DFT results

Experiment gives LiZnN (F-43m) a volume of 9.67 Å³/atom (diffraction). Within MS2, half-Heusler LiZnN is found to have a cell volume per atom of 9.5 A^3/atom.
Measurements on HgF2 (Fm-3m) find a volume of 14.17 Å³/atom (diffraction). fluorite-type HgF2 was studied in MACE-MPA-0 (a learned potential that was trained on PBE), at its own relaxed structure and not DFT's, where its cell volume per atom equals 15.2 A^3/atom.
In the lab, Cs2HgSn3Se8 (P212121) shows a volume of 33.20 Å³/atom (293 K, diffraction). orthorhombic Cs2HgSn3Se8 (P2_12_12_1, orthorhombic) was studied in r2SCAN+D3, where its cell volume per atom equals 33.7 A^3/atom.
Within DFT (r2SCAN), Sc5Ge3 (P63/mcm) is found to have a cell volume per atom of 20.1 A^3/atom.
Experiment gives K3B6O10Cl (R3m) a volume of 12.91 Å³/atom (293 K, diffraction). Within AM05, rhombohedral K3B6O10Cl (R3m, rhombohedral) is found to have a cell volume per atom of 13.3 A^3/atom.
Within HSE06+D3, Ti2GeC MAX phase (P6_3/mmc, hexagonal) is found to have a cell volume per atom of 12.5 A^3/atom.
Experimentally, RbH2PO4 (Fdd2) has a volume of 13.04 Å³/atom (diffraction). Within DFT (r2SCAN), paraelectric RbH2PO4 (I-42d, tetragonal) is found to have a cell volume per atom of 13.0 A^3/atom.
In experiments on Mg(OH)2 (P-3m1), the volume is 8.15 Å³/atom (diffraction). Within MACE-MPA-0 (a learned potential that was trained on PBE), at its own relaxed structure and not DFT's, brucite (Mg(OH)2) is found to have a cell volume per atom of 8.4 A^3/atom.